DFT results

- CuHg3Al8 [Pm-3m]: r2SCAN cell volume per atom 18.8 A^3/atom
- Y-Cu-Al compound Y₂CuAl [Fm-3m]: r2SCAN cell volume per atom 22.6 A^3/atom
- lithium monouranate (Li₂UO₄) [I4/mmm]: PBEsol cell volume per atom 13.8 A^3/atom [measured: Li2UO4 (Pnma): volume 11.73 Å³/atom (diffraction)]
- Al₅N₄Sb [I-4m2]: PET-OMat-S (machine-learned potential) cell volume per atom 13.7 A^3/atom